DFT results

Q: What does r2SCAN0 give for defect chalcopyrite ZnGa₂S₄?
A: The volume is 20.9 Å^3/atom.

Q: What does HSEsol give for GdFeO3 (space group Pnma)?
A: The Gd spin moment is 6.86 μ_B and the Fe spin moment is 3.94 μ_B.

Q: What does SCAN give for CuMnO₂ (space group No. 12)?
A: The calculated minimum direct energy gap is 1.32 eV.

Task: estimate the rVV10 result for KF (space group Fm-3m).
Answer: lattice parameter a 5.312 angstrom
When it is measured, a = 5.347 Å (298 K).

Q: What does DFT-HSE06 give for tremolite (Ca₂Mg₅Si₈O₂₂(OH)₂)?
A: The lattice parameter a is 9.904 angstrom, the cell length b is 18.066 angstrom, the c is 5.289 angstrom and the lattice angle β is 104.42 degrees.

Q: What does r2SCAN with its own U and V give for calcite-type FeBO₃ (space group No. 167) (based on the r²SCAN + U crystal structure)?
A: The Fe spin moment is 4.11 μ_B.
Experiment gives it an ordered moment of 4.7 μB (for Fe, at 77 K).

Q: What does r2SCAN0 give for sphalerite ZnTe?
A: The volume is 28.5 Å^3/atom.
When it is measured, the volume is 28.08 Å³/atom (diffraction).

Q: What does HSE06, corrected for spin-orbit coupling give for Cs₂ZnGe₃Te₈ (space group No. 19)?
A: The calculated minimum direct energy gap is 1.25 eV.
When Cs2ZnGe3Te8 (P212121) is measured, the band gap is 1.07 eV (orthorhombic).

Q: What does optB86b-vdW give for K₃Nb₂AsSe₁₁ (space group No. 9)?
A: The E_f is -0.74 eV/atom.

Q: What does PBE+D3 give for ZrGeO4 (space group I41/a)?
A: The elastic constant C33 is 299 GPa, the elastic constant C44 is 70.3 GPa and the elastic constant C66 is 92.1 GPa.

Q: What does RPBE give for rock-salt EuO?
A: The magnetization M is 3.50 Bohr magnetons per atom.
As measured, it has a saturation moment per atom of 3.5 μB (NaCl type, 0 K).

Q: What does revPBE+D3 give for SrHfO3 (space group Pnma)?
A: The lattice parameter a is 5.816 angstrom, the cell length b is 8.185 angstrom and the c is 5.778 angstrom.
In the lab, it shows a = 4.069 Å (perovskite, on the paper's own axes).

Task: estimate the vdW-DF-cx result for K₂Ce(PO₄)₂ (space group No. 141).
Answer: calculated band gap 1.56 eV
Measurements on K2Ce(PO4)2 (P21/c) find a band gap of 2.46 eV (optical absorption).

Task: estimate the AM05 result for FeGa₃ (space group No. 136).
Answer: E_f -0.28 eV/atom
Experiment gives it a formation enthalpy of -99.2 kJ/mol, or -0.257 eV/atom (powder, 298 K, direct synthesis calorimetry).

Q: What does PBE+D3 give for CoS2 (space group Pa-3)?
A: The bulk elastic modulus is 124 GPa.
When it is measured, the bulk modulus is 118.3 GPa (cattierite, single crystal, isothermal, linear P-V fit to 3.6 GPa, static compression).

Q: What does r2SCAN+D3 give for calciotantite (CaTa₄O₁₁)?
A: The volume is 12.8 Å^3/atom.
Measurements on it find a volume of 12.84 Å³/atom (diffraction).